First-principles data

| Compound | Space group | System | experiment | Method | Result |
|---|---|---|---|---|---|
| Mg<sub>3</sub>STe<sub>2</sub> | Imm2 | - | - | HSE06 | calculated lowest direct bandgap 2.954 eV; directionally averaged hole effective mass (harmonic mean) 0.662 mₑ |
| C<sub>10</sub>H<sub>14</sub>MgN<sub>4</sub>O<sub>8</sub> | P-1 | (001) biaxial strain, ε = +0.75% | - | r2SCAN+D3(BJ) | calculated lowest direct bandgap 3.542 eV |
| PdS2Br6 | P-1 | on the lattice of PdSe2Br6 | - | HSEsol | calculated lowest direct bandgap 2.446 eV |
| MgCd3STe3 | R3m | - | - | TPSSh | calculated lowest direct bandgap 1.288 eV |
| GeSi<sub>2</sub> | P-3m1 | +2.4% (0001) biaxial strain, out-of-plane dimension fixed | - | r2SCAN0 | calculated lowest direct bandgap 1.651 eV |
| magnesium germanium nitride | R-3m | uniaxially strained by +1% along [1-100], zero transverse strain | MgGeN2 (Pna21): band gap = 4.28 eV (film, optical transmittance) | HSE06 | calculated lowest direct bandgap 4.259 eV; strain energy 1.416 meV/atom; σ<sub>uniaxial</sub> (tensile > 0) 4.800 GPa |
| Ba4BiTe2Br | I4/mmm | - | - | HSE06 | calculated lowest direct bandgap 1.139 eV; G<sub>VRH</sub> 15.79 GPa; isotropic Young's modulus in the Voigt–Reuss–Hill (VRH) scheme 39.51 GPa; stiffness matrix element C11 67.04 GPa; stiffness matrix element C12 8.59 GPa; stiffness matrix element C13 8.77 GPa |
| vacancy-ordered double perovskite Rb<sub>2</sub>SeBr<sub>6</sub> | - | uniaxial strain ε = -1.2% along [111] | - | HSE06 | calculated lowest direct bandgap 2.869 eV; directionally averaged hole effective mass (harmonic mean) 1.827 mₑ; strain energy 0.320 meV/atom; σ<sub>uniaxial</sub> (tensile > 0) -0.236 GPa |
| antifluorite dilithium sulfide | Fm-3m | - | - | GW (G0W0 from PBE) | calculated lowest direct bandgap 6.148 eV |
| Mg<sub>6</sub>GeO<sub>8</sub> | Fm-3m | - | - | DD-r2SCANH | calculated lowest direct bandgap 8.041 eV |
| C12H10N2Te2 | P1 | at 4.5 GPa | - | r2SCAN+rVV10 | calculated lowest direct bandgap 1.559 eV |
| SrScAgSSe<sub>2</sub> | Cmcm | - | - | HSE06 | calculated lowest direct bandgap 2.269 eV |